Simulation summary

In experiments on VCl3 (R-3), the volume is 22.62 Å³/atom (diffraction). According to PBE+D3(BJ), VCl3 (#148) has a cell volume per atom of 22 A^3/atom.
At the LDA+U level, the neutral V(Se) defect (site 3 of 4) in Bi2MnSe4 (#2) (28-atom cell) (remark: not the ground state) shows a calculated largest gap near E_F of 0.395 eV and a calculated energy gap between occupied and unoccupied states of 0.395 eV.
At the DFT (PBEsol) level, Zn3SeTe2 (#156) shows a formation energy from the elements of -0.5 eV/atom.
According to rev-vdW-DF2, a sheet of PbSnO2 (Pmma) (1 layer) has a formation energy from the elements of -1.3 eV/atom.
According to RPBE+D3, a nanosheet of In2SeS (#160) (4 layers) (remark: doubtful) has an E_vac − E_CBM of 4.4 eV.
At the MACE-MPA-0 (machine-learned potential) level, IrCo3 (#44) shows a formation energy from the elements of 0.0 eV/atom.
Experimentally, ZrC (Fm-3m) has a volume of 12.98 Å³/atom (298 K, diffraction). According to DFT (PBEsol), rocksalt ZrC (#225) has a cell volume per atom of 13 A^3/atom.
When bulk TeO2 (alpha-TeO2 (paratellurite), P41212) is measured, the smallest direct gap is 3.79 eV (powder, diffuse reflectance spectroscopy). At the DFT (PBE) level, the (101) surface of TeO2 (P43212) (8.1 Å film) shows a calculated smallest valence-to-conduction band gap at the same k-point of 2.337 eV.
At the Stillinger-Weber (force field) level, Cd4ZnSSe2Te2 (#8) shows a bulk modulus of 53 GPa.
According to PET-OMAD-S (machine-learned potential), TiSi3C4 (#156) has a bulk modulus of 195 GPa.
According to optB88-vdW, As substituting for S (site 2 of 2) in Hf3S2Se3Te (P3m1) (1 in 8) (remark: doubtful: the average over energy may be far from the value at the Fermi level itself, and can even change the other way) has a mean density of states in a window of roughly ±0.4 eV centred on E_F of 0.183 states/eV per atom.
According to DFT (PBE), the (110) surface of TiCrN2 (P4/mmm) (8.3 Å film) has a mean density of states in a window of roughly ±0.2 eV centred on E_F of 0.299 states/eV per atom, a spin polarization near the Fermi level of 3.40 % and a highest spin magnetic moment among all atomic sites of 2.880 Bohr magnetons.
At the PET-MAD-S 1.6 (machine-learned potential) level, InGaAl2Sb4 (R3m) shows a modulus of rigidity (Hill average) of 24.51 GPa, a Young's modulus (Voigt–Reuss–Hill average) of 62.79 GPa, a single-crystal elastic constant C11 of 84.80 GPa, a single-crystal elastic constant C12 of 31.32 GPa, a single-crystal elastic constant C13 of 26.05 GPa and a single-crystal elastic constant C33 of 93.75 GPa.
According to HSE06 hybrid DFT, Sc2InN3(11-20) surface (#156) (3.4 Å film) has a calculated energy gap of 2.3 eV.
At the PBE+D3 level, the neutral V(O) defect (site 3 of 4) in CuCdMg4O6 (#10) (24-atom cell) (remark: doubtful: the moment doesn't fit the electron count, so bands are partly filled on this k-mesh) shows a net magnetic moment of the simulation cell (spin only) of 0.563 Bohr magnetons and a highest spin magnetic moment among all atomic sites of 0.276 Bohr magnetons.
At the DFT (PBEsol) level, the Li(La) defect in beta-La (1 in 27) (remark: doubtful) shows an energy of substitution of 0.4 eV.
According to DFT (PBEsol), SnSi5 (#10) has a bulk modulus of 81 GPa.
At the DFT (PBE) level, a sheet of GeSSe (remark: doubtful) shows an E_vac − E_CBM of 5.5 eV.
According to DFT (PBE), MoWSi4(100) surface (#12) (3.9 Å film) has a work function Φ of 4.4 eV.
At the MS2 level, the (11-20) surface of Cd2SeTe (R3m) (11.1 Å film) (remark: doubtful: it includes the strain energy of another functional's geometry) shows a surface formation energy of 0.3 J m⁻².
According to vdW-DF-C09, a neutral H interstitial in Mo6SnS8 (R-3) (30-atom cell, from the pure elements) (remark: doubtful: it includes the strain energy of another functional's geometry) has an E_f of 0.3 eV.
According to DFT (PBEsol), a neutral Pt vacancy (next to 8 Pt and 4 Sn) in Pt6GaSn (P4/mmm) (32-atom cell) has a mean density of states in a window of roughly ±0.4 eV centred on E_F of 0.467 states/eV per atom.
Experiment gives InSb (F-43m) a volume of 33.85 Å³/atom (diffraction). At the MACE-MPA-0 (machine-learned potential) level, wurtzite InSb shows a cell volume per atom of 36 A^3/atom.
At the PBEsol+D3(BJ) level, rocksalt CsCl(110) surface (#225) (12.2 Å film) shows an E_vac − E_CBM of 1.2 eV.
According to DFT (PBE), InAl3O6 (R3) has a bulk modulus of 204 GPa.
At the DFT-LDA level, the Al(Si) defect (10-fold site) in TiZrGe2Si2 (#5) (12.5% Al) shows a mean density of states in a window of roughly ±0.4 eV centred on E_F of 0.392 states/eV per atom.
According to DFT (PBE), the neutral V(Si) defect (site 2 of 3) in Ti3ZrSi4 (#36) (32-atom cell) has a mean density of states in a window of roughly ±0.4 eV centred on E_F of 0.539 states/eV per atom.
At the PET-MAD-S 1.6 (machine-learned potential) level, Na2Se3 (#36) shows a formation energy from the elements of -0.8 eV/atom.
At the PBE+D3 level, HgCd3S2Se2 (#8) (remark: doubtful: it includes the strain energy of another functional's geometry) shows a formation energy from the elements of -0.6 eV/atom.
At the vdW-DF-C09 level, CrF3 (#167) shows a calculated largest gap near E_F of 1.215 eV and a calculated energy gap between occupied and unoccupied states of 1.215 eV.
At the PET-OMat-S+D3(BJ) (machine-learned potential) level, Zn2CdTe2Se (#156) shows a cell volume per atom of 28 A^3/atom.
According to r2SCAN meta-GGA, Cd3Th(0001) surface (#194) (9.8 Å film) (remark: doubtful) has a mean density of states in a window of roughly ±0.2 eV centred on E_F of 0.622 states/eV per atom.